DFT results

Crystal  Symmetry  Case  Method  Remark  Result  experimental value
Cu2Pt  R32  -  DFT-PBEsol  -  average volume per atom 13 Å^3/atom  -
Ba2YNbO6  Fm-3m  -1% biaxial strain in the (111) plane  DFT-PBEsol  -  average volume per atom 15 Å^3/atom  unstrained Ba2YNbO6 (Fm-3m): volume = 14.99 Å³/atom (diffraction)
Al2PAs  No. 160  with the lattice vectors of Ga2PAs  PBE0  -  calculated E_g (direct) 3.616 eV  -
In3Al3P4As2  No. 8  -  PBE+D3(BJ)  doubtful: it includes the strain energy of another functional's geometry  ΔE_f -0.3 eV per atom  -
TiMoRuCo  No. 47  -  PET-OMat-S (machine-learned potential)  without LO-TO splitting  maximum zone-center phonon frequency (no LO-TO splitting) 286 cm-1  -
zinc-blende AlP  No. 216  with the lattice vectors of GaP  HSE06@PBE  -  calculated E_g (direct) 3.981 eV  unstrained AlP (F-43m): smallest direct gap = 3.62 eV
Rb2MnSe2  No. 72  (100) plane strained biaxially by +1.2%  PET-OMat-S (machine-learned potential)  -  average volume per atom 35 Å^3/atom  unstrained Rb2MnSe2 (Ibam): volume = 33.13 Å³/atom (diffraction)
InBPAs  No. 160  -  DFT-r2SCAN  -  calculated energy gap 0.0 eV  -